{"compound": "HgMn3O6", "space_group": "P2/m", "method": "r2SCAN+U", "net magnetization [Bohr magnetons per atom]": 0.00}
{"compound": "CuNI", "space_group": "Pnnm", "method": "DFT-HSE06", "calculated E_g (direct) [eV]": 2.90}
{"compound": "lead tetrafluoroberyllate", "space_group": "Cmcm", "method": "HSE06+D3", "calculated E_g (direct) [eV]": 6.88, "density [g/cm³]": 5.62, "energy above the convex hull of competing phases [meV/atom]": 12}
{"compound": "MnNiSi", "space_group": "F-43m", "method": "DFT-r2SCAN", "maximum local magnetic moment [μ_B]": 3.28, "saturation magnetic polarisation J_s [T]": 0.91, "magnitude of the spin polarisation P at the Fermi energy [%]": 21, "E(lowest non-FM order) − E(FM) [meV per magnetic atom]": 145, "measured": "MnNiSi (Pnma): saturation moment per atom = 0.773 μB (300 K, at 20 kOe)"}
{"compound": "CaCrN2", "space_group": "P4/nmm", "method": "DFT-PBE", "V/N [A^3/atom]": 12.4}
{"compound": "triclinic CaGe2O5", "method": "DFT-PBE", "V/N [A^3/atom]": 11.8, "measured": "volume = 11.35 Å³/atom (diffraction)"}
{"compound": "lead(II) selenite", "space_group": "Pc", "method": "DFT-PBE", "density [g/cm³]": 6.41, "energy above the convex hull of competing phases [meV/atom]": 16, "cohesive energy (E_coh) [eV/atom]": 4.01, "measured": "PbSeO3 (molybdomenite, P21/m): density = 7.12 g/cm³ (calculated from X-ray cell)"}
{"compound": "ThMn2AlGe", "space_group": "I4mm", "method": "DFT-PBE", "heat of formation [eV/atom]": -0.30}
{"compound": "Na2Fe2OSe2", "space_group": "I4/mmm", "method": "DFT-r2SCAN", "density [g/cm³]": 4.51, "energy above the convex hull of competing phases [meV/atom]": 56, "cohesive energy (E_coh) [eV/atom]": 3.82}
{"compound": "Sr8Fe2O7N2", "space_group": "C2/m", "method": "r2SCAN+rVV10", "heat of formation [eV/atom]": -2.33}
{"compound": "Y2Ir2Sn", "space_group": "P4/mbm", "method": "DFT-r2SCAN", "V/N [A^3/atom]": 21.4}
{"compound": "Bi2SeS2", "space_group": "Pnma", "method": "r2SCAN+rVV10", "heat of formation [eV/atom]": -0.45}
{"compound": "BaSrSn2N4", "space_group": "I-4", "method": "DFT-r2SCAN", "heat of formation [eV/atom]": -0.45}
{"compound": "MnRhZn", "space_group": "I4mm", "method": "DFT-r2SCAN", "calculated bandgap [eV]": 0.00}
{"compound": "Sc2CICl", "space_group": "P3m1", "method": "r2SCAN+rVV10", "V/N [A^3/atom]": 20.6}
{"compound": "LiCrGeO4", "space_group": "P-4m2", "method": "r2SCAN+U", "energy of antiparallel relative to parallel spins with identical cell and atomic positions [meV per magnetic atom]": -40.5, "change in E_AFM − E_FM per 1% volume expansion [meV per magnetic atom]": 4.25, "(V_↑↑ − V_↑↓)/V_↑↓ [%]": 0.65, "ratio of local moment magnitudes in the ferromagnetic state to those in the antiferromagnetic state": 1.02, "fraction of the energy advantage of antiparallel over parallel spins lost on a 1% increase in volume [%]": 10.5, "AFM stabilization energy relative to FM order at identical geometry [meV per magnetic atom]": 40}